[r²SCAN] ZnO in P42/mnm: V/N = 12.3 Å³ per atom; vs measured: ZnO (P63mc): volume = 11.90 Å³/atom (293 K, diffraction)
[r²SCAN] Sr2RhIr3 in R-3m: N(EF) with SOC = 0.92 per eV per atom